{"formula": "NaSrPd4Si4", "sg": "Cmmm", "xc": "DFT (r2SCAN)", "bulk modulus [GPa]": 100}
{"formula": "LuCuThS4", "sg": "P4122", "xc": "hybrid DFT (HSE06)", "calculated band gap [eV]": 1.70}
{"formula": "La32RuBi15Sb15Te", "sg": "Pm-3m", "case": "(100) surface", "xc": "DFT (r2SCAN)", "non-dissociative N2 adsorption energy with the r2SCAN functional [eV]": -0.32}
{"formula": "As12Ga23P11Si2", "sg": "P3m1", "xc": "hybrid DFT (HSE06)", "calculated Eg (with SOC) [eV]": 0.61, "energy relative to competing phases [meV per atom]": 41}
{"formula": "Hf6N9Na2Tl", "sg": "P-31m", "case": "(0001)-oriented surface", "xc": "DFT (PBEsol)", "surface energy γ [J m-2]": 0.39}
{"formula": "Ca2GeI2Sr", "sg": "Fddd", "xc": "r²SCAN+rVV10", "cell volume per atom [A^3/atom]": 34.6}
{"formula": "FeCoP", "sg": "Pnma", "case": "elements: metals", "xc": "DFT (r2SCAN)", "lowest antisite pair formation energy [eV]": 0.38}
{"formula": "Mo3O8Zn2", "sg": "P6_3mc", "xc": "hybrid DFT (HSE06)", "cell volume per atom [A^3/atom]": 10.9, "experimental value": "volume = 11.03 Å³/atom (293 K, diffraction)"}
{"formula": "AsBiMg2O6", "sg": "Pnma", "xc": "DFT (r2SCAN)", "G [GPa]": 46, "Young's modulus of elasticity [GPa]": 119}
{"formula": "BaLu2Te4", "sg": "R-3m", "xc": "r²SCAN+rVV10", "bulk modulus [GPa]": 28}
{"formula": "Bi25O40V", "sg": "C2", "case": "(110)-oriented surface", "xc": "DFT (r2SCAN)", "surface energy γ [J m-2]": 0.39}
{"formula": "B2CaN2Ni2Sr", "sg": "P4/nmm", "xc": "r²SCAN+rVV10", "mass density [g cm⁻³]": 4.97, "energy relative to competing phases [meV per atom]": 24, "cohesive energy Ec [eV atom⁻¹]": 5.45, "D(EF) [per eV per atom]": 0.12}
{"formula": "In2Ni3Sb", "sg": "Cmcm", "xc": "DFT (r2SCAN)", "G [GPa]": 43, "Young's modulus of elasticity [GPa]": 115}
{"formula": "GeS2Se2Sr2", "sg": "Ama2", "xc": "hybrid DFT (HSE06)", "calculated minimum direct band gap [eV]": 3.19}
{"formula": "Co3Mo2Nb2NiSi4", "sg": "P1", "xc": "DFT (r2SCAN)", "ΔHf [eV atom⁻¹]": -0.54}
{"formula": "Ag4Ti5", "sg": "P4/nmm", "case": "(001)-oriented surface", "xc": "the study of adsorption in HSE06+D4 (starting from r²SCAN's structures)", "remark": "on one of two sides that nearly tie", "adsorption energy ΔE_Cl calculated with HSE06+D4 [eV]": -1.33}